Simulation summary

PET-OMAD-S (machine-learned potential) gives Y3Pd2Cd4 in C2/m, monoclinic an isotropic shear modulus μ (Hill approximation) of 26.52 GPa, a Young's modulus (Voigt–Reuss–Hill average) of 70.89 GPa, a Poisson's ratio νH in the Hill approximation of 0.337, a polycrystalline P-wave velocity of 3.718 km/s, a transverse wave speed cT in a polycrystalline solid of 1.845 km/s and a Debye temperature derived from elastic moduli of 220.0 K.
HSE06 gives NpCuPO in P4/nmm, tetragonal (under uniaxial strain of +1.6% in the [001] direction) a theoretical bandgap energy of 0.00 eV.
PBEsol gives Mn6ZnSn in Pm, monoclinic (under an applied pressure of 4 GPa) a V/N of 12.3 Å³/atom.
PET-OMAD-S+D3(BJ) (machine-learned potential) gives Cd6HgS7 in R3m, rhombohedral an isotropic shear modulus μ (Hill approximation) of 15.13 GPa, a Young's modulus (Voigt–Reuss–Hill average) of 42.10 GPa, an elastic stiffness coefficient c11 of 90.77 GPa, an elastic stiffness coefficient c12 of 54.45 GPa, an elastic stiffness coefficient c13 of 49.29 GPa and an elastic stiffness coefficient c33 of 95.78 GPa.
r²SCAN+rVV10 predicts that CrAsSe4 in C2/m, monoclinic (parallel spins) has a largest single-site spin moment (m_max) of 2.862 μB.
r2SCAN predicts that Nb2Rh2TlSb in I-42d has a heat of formation of -0.40 eV/atom.
r2SCAN predicts that CuMoO4 in C2/c, monoclinic has a magnetic moment per atom of 0.17 μB/atom.
r²SCAN+D3(BJ)-ATM predicts that Sr2Zr3O8 in C2/m (remark: without LO-TO splitting) has a highest optical phonon frequency at Γ of 651 cm⁻¹.
LDA predicts that FeCo2Ni in I-4m2, tetragonal has a magnetic moment per atom of 1.51 μB/atom.
HSE06 predicts that K2Ti4O9 in C2/m has a unit-cell parameter a of 18.55 Å, a lattice parameter b of 3.765 Å, a c-axis lattice parameter of 12.01 Å, a ρ of 3.427 g/cm³, a nearest-neighbor distance averaged over all atoms of 1.937 Å and a β (conventional cell) of 107.0 deg. When it is measured, a = 18.25, b = 3.79, c = 12.01 Å (on the paper's own axes).
r²SCAN+rVV10+SOC predicts that La2Pd2AlInGa4 in Pmm2 has a heat of formation of -0.78 eV/atom.
MACE-MPA-0 (machine-learned potential) predicts that Mg5NiIn in P4/mmm, tetragonal has an isotropic shear modulus μ (Hill approximation) of 22.53 GPa, a Young's modulus (Voigt–Reuss–Hill average) of 57.53 GPa, an elastic stiffness coefficient c11 of 69.87 GPa, an elastic stiffness coefficient c12 of 31.21 GPa, an elastic stiffness coefficient c13 of 32.49 GPa and an elastic stiffness coefficient c33 of 56.30 GPa.
HSE06+D3(BJ) gives W2Re2S5Te3 in P3m1, trigonal (-2% equibiaxial strain in (0001)) a theoretical bandgap energy of 0.00 eV.
HSE06 predicts that UCuSn in P63/mmc (+2% biaxial strain in the (0001) plane) has a theoretical bandgap energy of 0.00 eV. In experiments on unstrained UCuSn (CaIn2 type, P63/mmc), the band gap is 0 eV (a metal, no gap).
GW (G0W0@r²SCAN) predicts that Rb4HfO4 in I-42m has a theoretical minimum vertical band gap of 4.160 eV.
PBEsol predicts that SnCd4SeTe4 in I4/mmm, tetragonal has a V/N of 26.8 Å³/atom.
LDA gives rhombohedral double perovskite Ba2BiSbO6 a heat of formation of -2.39 eV/atom.
EAM (force field) gives Fe13Co2 in C2/m (remark: without LO-TO splitting) a highest optical phonon frequency at Γ of 309 cm⁻¹.
PBE0 predicts that chalcopyrite CuGaSe2 in I-42d (+1.6% biaxial strain in the (110) plane) has a threshold energy for strong absorption (10 per micrometer) of 2.902 eV, a reflectance at 589 nm of 26.42 %, a n(589 nm) of 3.090, an imaginary part of the refractive index at 589 nm of 0.265, a n(193 nm) of 2.747 and an imaginary part of the refractive index at 193 nm of 1.702. Experimentally, unstrained CuGaSe2 (I-42d) has a refractive index of 2.97 (single crystal, at 810 nm, at 1.53 eV).
PBEsol gives HfZrCSi in R3m, rhombohedral a heat of formation of -0.79 eV/atom.
PET-OMat-S (machine-learned potential) predicts that CdHgZn2Te4 in Cm, monoclinic (-1% equibiaxial strain in (001)) has a V/N of 32.7 Å³/atom.
PBEsol predicts that Bi2Ge2O7 in Fd-3m, cubic (under uniaxial strain of +1.2% in the [001] direction) (remark: doubtful) has a harmonic average of the effective mass of holes over crystal directions of 2.587 m₀.
HSE06@PBE predicts that SnC in P63mc, hexagonal (under uniaxial strain of +0.8% in the [11-20] direction) has a theoretical minimum vertical band gap of 1.537 eV.
r²SCANh gives BeAg2SnTe4 in Ama2, orthorhombic a theoretical bandgap energy of 0.55 eV.
GAM gives Ta4MoFe3 in I4/mmm (remark: doubtful: it includes the strain energy of another functional's geometry) a heat of formation of 0.06 eV/atom.
r2SCAN gives Cr3Sn in Pm-3n, cubic an average DOS within approximately ±0.2 eV of the Fermi level of 0.900 states/eV per atom, an isotropic shear modulus μ (Hill approximation) of 93.67 GPa, a Young's modulus (Voigt–Reuss–Hill average) of 245.8 GPa, an elastic stiffness coefficient c11 of 351.4 GPa, an elastic stiffness coefficient c44 of 89.53 GPa and a Poisson's ratio νH in the Hill approximation of 0.312.
LDA gives Al7PAs6 in R3m, rhombohedral (-1% equibiaxial strain in (0001)) a theoretical bandgap energy of 1.37 eV.
PBEsol predicts that MgC2 in P42/mnm, tetragonal (+3% equibiaxial strain in (100)) has a theoretical bandgap energy of 2.52 eV.
PBEsol predicts that ZrTiMn2Cu8Ga4 in I4/mmm, tetragonal has a heat of formation of -0.14 eV/atom.
revTPSS predicts that SiP2O7 in P63/m (-2% biaxial strain in the (0001) plane) has a harmonic average of the effective mass of holes over crystal directions of 1.890 m₀, an E_strained − E_unstrained of 5.288 meV per atom and an average in-plane stress (tensile positive) of -3.074 GPa.
MACE-MPA-0 (machine-learned potential) predicts that AuGa3As2Se2 in P-4m2, tetragonal has a V/N of 24.8 Å³/atom.
PBEsol gives PdTl2Br4Cl2 in I4/mmm a heat of formation of -0.70 eV/atom.